Compound  Symmetry  Case  Theory  Remark  Result  experiment
Rb3TaO8  I-42m  neutral O vacancy (site 1 of 2), 24-atom cell  HSE06@PBE  -  calculated maximum gap around the Fermi energy 5.352 eV; calculated occupied-unoccupied gap 5.352 eV  -
InAl5As6  P1  neutral lithium in an interstitial position (Li_i), 24-atom cell  DFT-PBE  -  calculated maximum gap around the Fermi energy 1.320 eV; calculated occupied-unoccupied gap 0.000 eV  -
GeBi4Te7  P-3m1  neutral bismuth vacancy (V_Bi) (site 1 of 2), 36-atom cell  DFT (LDA)  -  calculated maximum gap around the Fermi energy 0.525 eV; calculated occupied-unoccupied gap 0.000 eV  undoped GeBi4Te7 (P-3m1): band gap = 0.21 eV (electrical resistivity)
SiO2  P3121  neutral H interstitial, 27-atom cell  HSE06@PBE  -  calculated maximum gap around the Fermi energy 4.351 eV; calculated occupied-unoccupied gap 2.183 eV; total spin magnetic moment of the cell 1 μ_B; highest spin moment of any atom 0.183 μ_B  undoped SiO2 (hexagonal, P3121): band gap = 8.9 eV (direct)
tetragonal HfO2  -  indium on the hafnium site (In_Hf), 1 in 8  DFT-HSE06  -  calculated maximum gap around the Fermi energy 5.168 eV; calculated occupied-unoccupied gap 0.000 eV; total spin magnetic moment of the cell 0.987 μ_B; highest spin moment of any atom 0.070 μ_B  HfO2 (phase not stated): band gap = 5.6 eV (approximate, gate dielectric)
SiC  C2/m  neutral silicon vacancy (V_Si) (4-fold site), 48-atom cell  PBE0  -  calculated maximum gap around the Fermi energy 0.836 eV; calculated occupied-unoccupied gap 0.836 eV  undoped SiC (6H, P63mc): band gap = 2.86 eV (298 K, indirect)
MgCd2SeTe2  P3m1  bismuth on the selenium site (Bi_Se), 1 in 4  DFT-PBE  -  calculated maximum gap around the Fermi energy 0.303 eV; calculated occupied-unoccupied gap 0.000 eV  -
rhombohedral B4C  R-3m  -  HSE06@PBE  -  calculated maximum gap around the Fermi energy 2.642 eV; calculated occupied-unoccupied gap 2.642 eV  band gap = 2.09 eV (boron carbide, exact stoichiometry not stated; later revised value)
ordered Hg0.5Zn0.5S  P63mc  -  r2SCANh  -  calculated maximum gap around the Fermi energy 1.403 eV; calculated occupied-unoccupied gap 1.403 eV  -
defect chalcopyrite CdIn2Te4  I-4  -  rSCAN  -  calculated maximum gap around the Fermi energy 1.272 eV; calculated occupied-unoccupied gap 1.272 eV  band gap = 1.15 eV (293 K, indirect, unpolarized, optical absorption)
SiSSe  P3m1  -  HSEsol  -  calculated maximum gap around the Fermi energy 1.296 eV; calculated occupied-unoccupied gap 1.296 eV  -
ordered Ga0.5Al0.5Sb  R3m  neutral antimony vacancy (V_Sb) (next to 3 Al and 1 Ga), 28-atom cell  DFT-PBEsol  -  calculated maximum gap around the Fermi energy 0.374 eV; calculated occupied-unoccupied gap 0.000 eV  -
ilmenite-type ZnGeO3  -  neutral zinc antisite on the germanium site (Zn_Ge), 40-atom cell  DFT-PBE  -  calculated maximum gap around the Fermi energy 1.900 eV  -
MnGa2Se4  I-42m  neutral gallium antisite on the manganese site (Ga_Mn), 28-atom cell  DFT-PBE  doubtful: the moment doesn't fit the electron count, so bands are partly filled on this k-mesh  calculated maximum gap around the Fermi energy 0.345 eV; calculated occupied-unoccupied gap 0.000 eV  undoped MnGa2Se4 (defective chalcopyrite, I-4): band gap = 2.67 eV (single crystal, 0 K, temperature-dependent optical absorption)
ordered Sc0.75In0.25N  P4/mmm  under -2.4% of biaxial strain in the (001) plane  DFT-PBE  -  calculated maximum gap around the Fermi energy 0.291 eV; calculated occupied-unoccupied gap 0.291 eV  -
ordered Zn0.25Cd0.75S  P-43m  -  HSE06@PBE  -  calculated maximum gap around the Fermi energy 2.205 eV; calculated occupied-unoccupied gap 2.205 eV  -